First-principles data

When Bi$_{2}$Mg$_{8}$O$_{11}$ [P$\bar{1}$, No. 2] is calculated with HSE06 hybrid DFT, the cell volume per atom is 11 Å³/atom.

We ran r2SCAN meta-GGA on Ni2Pt [Amm2] and found that its cell volume per atom is 12 Å³/atom.

When B$_{6}$C$_{6}$Ca$_{2}$Pa [Pbam, No. 55] is calculated with GGA-PBEsol, the cell volume per atom is 10 Å³/atom.

We ran r²SCAN+rVV10 on SSn [P2$_{1}$/m, No. 11] and found that its cell volume per atom is 24 Å³/atom. Experiment gives SSn (Pnma) a volume of 24.31 Å³/atom (diffraction).

When Co5Ru3Al2 [P4/mmm] is calculated with r2SCAN meta-GGA, the cell volume per atom is 12 Å³/atom.

When HfV2O7 [P21/c] is calculated with r2SCAN meta-GGA, the cell volume per atom is 18 Å³/atom. When HfV2O7 (Pa-3) is measured, the volume is 16.77 Å³/atom (diffraction).

We ran r²SCAN+rVV10 on GeS$_{2}$ [R$\bar{3}$m, No. 166] and found that its cell volume per atom is 24 Å³/atom. In the lab, GeS2 (I-42d) shows a volume of 22.88 Å³/atom (diffraction).

We ran r2SCAN meta-GGA on Co$_{2}$Ir$_{5}$Mn [Amm2, No. 38] and found that its cell volume per atom is 13 Å³/atom.

We ran rev-vdW-DF2 on I$_{2}$TeZr$_{2}$ [Cm, No. 8] and found that its cell volume per atom is 29 Å³/atom.

When Mo$_{7}$N$_{8}$Zr [P3m1, No. 156] is calculated with r2SCAN meta-GGA, the cell volume per atom is 10 Å³/atom.

When S$_{40}$Ti$_{39}$ [Cm, No. 8] is calculated with GGA-PBEsol, the cell volume per atom is 14 Å³/atom.

We ran HSE06 hybrid DFT on PbThO3 [P4/nmm] and found that its cell volume per atom is 18 Å³/atom.

We ran r2SCAN meta-GGA on O$_{5}$SiTl$_{2}$ [C2/c, No. 15] and found that its cell volume per atom is 14 Å³/atom.

We ran r²SCAN+rVV10 on Ac$_{5}$Nb$_{3}$Sc$_{2}$Te$_{5}$ [I4/mmm, No. 139] and found that its cell volume per atom is 31 Å³/atom.

When GeMg$_{2}$Se$_{4}$ [I$\bar{4}$, No. 82] is calculated with r²SCAN+rVV10, the cell volume per atom is 26 Å³/atom.

When Ag$_{5}$Mg$_{2}$Pt$_{13}$ [R$\bar{3}$m, No. 166] is calculated with r2SCAN meta-GGA, the cell volume per atom is 16 Å³/atom.

We ran r2SCAN meta-GGA on N$_{4}$Si$_{2}$TaZn [P$\bar{6}$m2, No. 187] and found that its cell volume per atom is 12 Å³/atom.

When Ge$_{2}$NaNb$_{2}$OZr$_{2}$ [P4/nmm, No. 129] is calculated with r2SCAN meta-GGA, the cell volume per atom is 18 Å³/atom.

When CdBe3Te4 [P-43m] is calculated with r²SCAN+rVV10, the cell volume per atom is 25 Å³/atom.

We ran r2SCAN meta-GGA on VCu7P4 [P-43m] and found that its cell volume per atom is 14 Å³/atom.

We ran r²SCAN+rVV10 on Bi$_{2}$Ca$_{6}$S$_{9}$ [C2/c, No. 15] and found that its cell volume per atom is 24 Å³/atom.

We ran HSEsol on Al$_{2}$Te$_{5}$Zn$_{2}$ [P2$_{1}$, No. 4] and found that its cell volume per atom is 30 Å³/atom.

When Co$_{3}$Li$_{5}$Ni$_{2}$O$_{10}$ [P$\bar{1}$, No. 2] is calculated with r2SCAN meta-GGA, the cell volume per atom is 8 Å³/atom.

We ran r²SCAN+rVV10 on Cd$_{5}$HgLi$_{12}$S$_{12}$ [P$\bar{4}$2m, No. 111] and found that its cell volume per atom is 19 Å³/atom.

When AlGaGe$_{6}$Pt$_{8}$ [Pm, No. 6] is calculated with r2SCAN meta-GGA, the cell volume per atom is 16 Å³/atom.

When InMgN$_{18}$Si$_{16}$Ti$_{36}$ [P$\bar{6}$m2, No. 187] is calculated with r2SCAN meta-GGA, the cell volume per atom is 12 Å³/atom.

When NaPd$_{6}$Zr [I4/mmm, No. 139] is calculated with r2SCAN meta-GGA, the cell volume per atom is 16 Å³/atom.

When F$_{6}$SbTl [R$\bar{3}$, No. 148] is calculated with r²SCAN+rVV10, the cell volume per atom is 15 Å³/atom.

We ran optB88-vdW on BaBiIMg [P$\bar{3}$m1, No. 164] and found that its cell volume per atom is 40 Å³/atom.

When Tl3Sb [P63/m] (no spin) is calculated with r²SCAN+rVV10, the cell volume per atom is 31 Å³/atom.

We ran r2SCAN meta-GGA on Cu$_{8}$Lu$_{7}$NiPt$_{16}$ [I4/mmm, No. 139] and found that its cell volume per atom is 16 Å³/atom.

We ran r2SCAN meta-GGA on BHf$_{3}$Pb [Pm$\bar{3}$m, No. 221] and found that its cell volume per atom is 19 Å³/atom.